Benchmark for tetradymite-type Hf2PTe2

### Lattice constant c
| source | value | notes |
|---|---|---|
| r²SCAN+D3(BJ) | 29.54 Å | calculated |
| expt. | 29.14 Å | powder X-ray diffraction |

### Lattice constant a
| source | value | notes |
|---|---|---|
| r²SCAN+D3(BJ) | 3.8 Å | calculated |
| expt. | 3.795 Å | powder X-ray diffraction |